Crystal  Symmetry  Case  Theory  Volume per atom [Å3/atom]  experiment
ScW₁₀Y  C2/m  -  PET-MAD-S 1.6 (machine-learned potential)  16.9  -
CsCl-type CsI  Pm-3m  at 2 GPa  DFT-LDA  39.1  CsI (Pm-3m) at ambient pressure: volume = 47.62 Å³/atom (diffraction)